Within DFT (PBE), hexagonal Co<sub>2</sub>Ge is found to have a lattice parameter along the a axis of 4.000 angstrom, a unit cell dimension c of 5.006 angstrom, a density ρ of 9.121 g cm⁻³ and a mean nearest-neighbour (NN) spacing of 2.374 angstrom. As measured, Co2Ge (P63/mmc) has a = 3.914, c = 5.004 Å (X-ray diffraction) and a density of 8.91 g/cm³ (hexagonal, theoretical).
Within DFT (PBEsol), O6 Pb1 Sr1 Ti2 in #99 ([110] axis strained uniaxially by +3%) is found to have an energy relative to the unstrained structure of 8.079 meV/atom and a tension-positive uniaxial stress of 7.359 GPa.
Se5 Ta1 V1 in #107 was studied in rev-vdW-DF2, where its volume per atom equals 37 Å³/atom.
Within DFT (PBE), rhombohedral YOF in #166 ((0001) in-plane biaxial strain of -2.4%) is found to have a calculated electronic band gap of 5.2 eV. When unstrained YOF (R-3m) is measured, the band gap is 7.2 eV (powder).
B1 PbSe was studied in DFT (PBE), where its longitudinal sound velocity v<sub>l</sub> (polycrystalline) equals 3.246 km/s, its aggregate shear-wave velocity V<sub>S</sub> equals 1.860 km/s and its elastic Debye temperature θ<sub>D</sub> equals 198.1 K. Measurements on PbSe (Fm-3m) find a longitudinal speed of sound of 3220 m/s (NaCl type), a transverse speed of sound of 1760 m/s (NaCl type) and a Debye temperature of 138 K (200 K, calorimetric).
Within B3LYP, C1 O2 in #180 is found to have a calculated electronic band gap of 8.8 eV.
Bi8Se3P in P3m1 was studied in rVV10, where its density of electronic states g(E) within roughly 0.4 eV on either side of the Fermi level equals 0.555 states/eV per atom.
Within DFT (PBEsol), Al1 Ga5 N6 in #156 is found to have a formation energy from the elements of -0.7 eV/atom.
Within DFT-LDA, As1 B2 Ga2 N3 in #25 is found to have a directionally averaged hole effective mass (harmonic mean) of 1.312 m₀.
Cd4 Cr2 O7 in #194 was studied in DFT (r2SCAN), where its net magnetization equals 0.5 μB per atom.
Ba2 O6 Sn1 Ti1 in #38 ((001) biaxial strain, ε<sub>∥</sub> = +1%, ε<sub>⊥</sub> = 0) was studied in DFT (PBEsol), where its energy relative to the unstrained structure equals 2.750 meV/atom and its half-trace of the in-plane stress tensor (compression negative) equals 3.438 GPa.
anti-Ruddlesden-Popper Ca<sub>4</sub>Sb<sub>2</sub>O in #139 was studied in DFT-LDA, where its bulk modulus equals 57 GPa.
Mo1 O8 Ru1 Ti1 W1 in #6 was studied in PET-OMat-S (machine-learned potential) (remark: doubtful: it relaxed to a cell whose proportions differ from the given one's by over 8%), where its wavenumber of the lowest-lying optical phonon at the Brillouin zone centre (negative if imaginary) equals -68.66 cm-1.
Within revPBE, Zn2SSe in P-4m2 is found to have a m<sub>e</sub>* of 0.13 m₀.
Within DFT (PBEsol), Li4 O6 Ta1 Y1 in #5 ([100] axis strained uniaxially by +2.4%) is found to have a lattice parameter along the a axis of 5.411 angstrom, a lattice parameter b of 9.089 angstrom, a unit cell dimension c of 5.418 angstrom, a density ρ of 5.298 g cm⁻³, a mean nearest-neighbour (NN) spacing of 2.043 angstrom and a distance from oxygen to the closest atom in its first coordination shell of 1.983 angstrom.
Within DFT (PBEsol), Mn1 Se2 in #205 is found to have a density of electronic states g(E) within roughly 0.4 eV on either side of the Fermi level of 0.734 states/eV per atom, a DOS spin polarization near E<sub>F</sub> of -87.77 % and a largest local spin magnetic moment μ<sub>spin</sub> of 1.138 Bohr magnetons. In experiments on Mn1 Se2 (cubic, Pa-3), the ordered moment is 5 μB (for Mn, 4.2 K).
Within DFT (r2SCAN), Bi2 Ge1 Sb2 Te7 in #164 (remark: doubtful: it includes the strain energy of another functional's geometry) is found to have a formation energy from the elements of -0.2 eV/atom.
wurtzite GaAs ([0001] axis strained by +3.6%, remaining dimensions unchanged) was studied in AM05, where its energy relative to the unstrained structure equals 12.95 meV/atom and its tension-positive uniaxial stress equals 4.628 GPa.
MgPb2S2Se in P3m1 was studied in SevenNet-l3i5 (machine-learned potential), where its formation energy from the elements equals -0.7 eV/atom.
Within DFT (PBEsol), Al2 In4 N3 Sb3 in #8 (remark: doubtful) is found to have a density of electronic states g(E) within roughly 0.4 eV on either side of the Fermi level of 0.252 states/eV per atom.
wurtzite ZnO in P63mc (+3% biaxial strain in the (0001) plane) was studied in DFT (PBEsol), where its out-of-plane strain ε<sub>⊥</sub> for the (0001) orientation equals -3.310 %.
S1 Te1 W1 in #186 was studied in PBE+D3(BJ), where its bulk modulus equals 61 GPa.
Ge1 N4 Si1 Zn2 in #7 was studied in SevenNet-0 (machine-learned potential), where its formation energy from the elements equals -0.5 eV/atom.
AlN in Fm-3m (+2% uniaxial strain along [111]) was studied in SevenNet-l3i5 (machine-learned potential), where its wavenumber of the lowest-lying optical phonon at the Brillouin zone centre (negative if imaginary) equals 360.1 cm-1.